{"formula": "rhombohedral Ca2I6Sn", "sg": "R-3", "xc": "DFT-HSE06", "calculated least direct gap [eV]": 3.81}
{"formula": "tetragonal LiSeTl", "sg": "P4/nmm", "xc": "DD-r2SCANH with spin-orbit coupling", "calculated band gap [eV]": 1.4}
{"formula": "tetragonal Ir3PTh", "sg": "I4mm", "xc": "DFT-PBEsol", "density [g/cm³]": 16.41, "states at Fermi level [per eV per atom]": 0.65}
{"formula": "orthorhombic Ca2CdP2", "sg": "Cmc21", "xc": "DFT-HSE06", "calculated band gap [eV]": 2.0, "experimental value": "optical gap = 1.98 eV (at an unstated temperature, by optical measurements)"}
{"formula": "rhombohedral ordered Na0.2Li0.8", "sg": "R-3m", "xc": "DFT-PBE", "net moment [μB per atom]": 0.0}
{"formula": "delafossite CuGaO2", "sg": "R-3m", "xc": "DFT-HSE06", "volume [Å³ per atom]": 11, "experimental value": "volume = 11.32 Å³/atom (diffraction)"}
{"formula": "orthorhombic BrHRa", "sg": "Pnma", "xc": "DFT-r2SCAN", "net moment [μB per atom]": 0.0}
{"formula": "tetragonal CaNNa", "sg": "P4/nmm", "xc": "r2SCAN, of the electrons alone, at long wavelengths", "refractive index": 2.420, "birefringence": 0.100}